At the DFT-PBEsol level, tetragonal UCoGa5 [P4/mmm] shows a lowest optical phonon at the zone centre (negative if imaginary) of 104.7 cm⁻¹.

At the B1WC level, rhombohedral PtPbH6 [R-3m] shows a volume of 10 Å³/atom.

According to rigid-ion Morse (force field), tetragonal Mg2ZrTiO6 [P4/mmm] has a lowest optical phonon at the zone centre (negative if imaginary) of -187.3 cm⁻¹.

According to DFT (r2SCAN), Ni5PbGe [P4/mmm] has a volume of 13 Å³/atom.

According to BEEF-vdW, trigonal Zr3SSe2Te3 [P3m1] has a computed band gap of 0.0 eV.

At the r2SCANh level, cubic K2LiRhF6 [Fm-3m] shows an onset of strong absorption (10 per μm) of 7.003 eV, a reflectance at 589 nm of 4.866 %, a refractive index at 589 nm of 1.566, an extinction coefficient at 589 nm of 0.000, a refractive index at 193 nm of 1.871 and an extinction coefficient at 193 nm of 0.000.

At the DFT (r2SCAN) level, monoclinic Rb2TeBr2Cl2I2 [C2/m] shows a volume of 38 Å³/atom.

At the DFT (r2SCAN) level, Ca3MgFe2O9 [P-3m1] shows a mean electron mass of 0.61 m_e.

According to r2SCAN+SOC, Mn2Pd3Ni [C2/m] (-2.4% uniaxial strain along [010]) has a density of states within about 0.2 eV of the Fermi level of 0.567 states/eV per atom, a largest spin moment on one atom of 4.072 μB and a largest orbital moment on one atom, in size of 0.065 μB.

According to PBEsol+D3, orthorhombic POI3 [Pmn21] (uniaxial [001] strain of +1.5%) (remark: doubtful: it relaxed to a cell whose proportions differ from the given one's by over 8%) has a uniaxial stress, positive in tension of 0.127 GPa.

At the DFT (r2SCAN) level, monoclinic Al5BN5P [Cm] shows a mean electron mass of 0.32 m_e.

At the EAM (force field) level, tetragonal TiPt7 [I4/mmm] (biaxially strained by +0.5% in the (001) plane) shows a volume of 15 Å³/atom.

At the N12 level, monoclinic Co5Pd2 [C2/m] (lattice parameters set to Co5Ni2 values) shows a density of states within about 0.2 eV of the Fermi level of 0.930 states/eV per atom, a spin polarisation near the Fermi level of -66.37 % and a largest spin moment on one atom of 1.566 μB.

At the DFT-PBEsol level, U2RuGa8 [P4/mmm] (remark: not the ground state) shows a volume of 18 Å³/atom. In the lab, it shows a volume of 18.53 Å³/atom (diffraction).

According to DFT (r2SCAN), Sc3Y2Ga2N7 [R3m] (+2.4% biaxial strain in the (0001) plane) has a strain normal to the (0001) plane of -1.120 %.

At the PET-OMat-S (machine-learned potential) level, hexagonal Au2InBi2 [P63/mmc] shows an energy of formation of -0.1 eV/atom.

According to hybrid DFT (HSE06), monoclinic SnReS4 [C2/m] (remark: doubtful: it includes the strain energy of another functional's geometry) has an energy of formation of -0.3 eV/atom.

At the DFT (r2SCAN) level, trigonal AuAgPd2In2 [P3m1] (biaxially strained by +1% in the (0001) plane) (remark: doubtful) shows an energy relative to the unstrained cell of 2.681 meV/atom.

At the DFT-PBEsol level, tetragonal PdPt4Ni3 [I4/mmm] shows a volume of 13 Å³/atom.

According to DFT (r2SCAN), Ir4PtNi [Pm] has a mean distance from the Ir site to its 12 nearest neighbours of 2.704 Å.

According to DFT-PBEsol, rhombohedral Cd3Zn5Te8 [R3m] has a volume of 30 Å³/atom.

According to vdW-DF-cx, tetragonal WRu3CoSi5 [P4mm] (remark: doubtful: it includes the strain energy of another functional's geometry) has an energy of formation of -0.4 eV/atom.

At the r2SCAN+D3(BJ) level, triclinic C18H18Br2N2O2 [P-1] (pressurized to 2 GPa) (remark: without LO-TO splitting) shows a top optical phonon of 3410 cm-1.

According to hybrid DFT (HSE06), tetragonal W2NbGe2 [P4/mbm] (remark: doubtful: it includes the strain energy of another functional's geometry) has an energy of formation of 0.2 eV/atom.

According to PBEsol+DMFT, rhombohedral La2PdCuO6 [R-3] has a largest lasting moment of a d shell in the paramagnet of 0.808 μB and a largest instantaneous moment of a d shell of 1.115 μB.

According to hybrid DFT (HSE06), hexagonal SrHOF [P63mc] ([1-100]–[11-20] shear strain: +3%) has a mean distance to the nearest neighbour of 1.717 Å, a shortest distance from Sr to its first shell of neighbours of 2.464 Å and a longest distance from Sr to its first shell of neighbours of 3.173 Å.

According to DFT-PBEsol, NaHgSe [C2/m] (-1% uniaxial strain along [001]) has a hole mass (harmonic mean over directions) of 0.452 m_e, an energy relative to the unstrained cell of 0.158 meV/atom and a uniaxial stress, positive in tension of -0.128 GPa.

At the rMS-RPBEl level, rhombohedral CoNiGe2Si2 [R3m] (pressurized to 2.5 GPa) shows a density of states within about 0.2 eV of the Fermi level of 0.192 states/eV per atom.

According to vdW-DF3-opt2, tetragonal CoSe [I4/m] has a computed band gap of 0.0 eV.

At the DFT (r2SCAN) level, monoclinic Sn2Hg3Se2Te3 [C2/m] shows a volume of 28 Å³/atom.

According to DFT (r2SCAN), rhombohedral Pb2CdSn2S5 [R-3m] (biaxially strained by +0.5% in the (0001) plane) has a volume of 25 Å³/atom.

According to DFT (LDA), CoOBr [Pmmn] (remark: doubtful: it includes the strain energy of another functional's geometry) has an energy of formation of -1.0 eV/atom.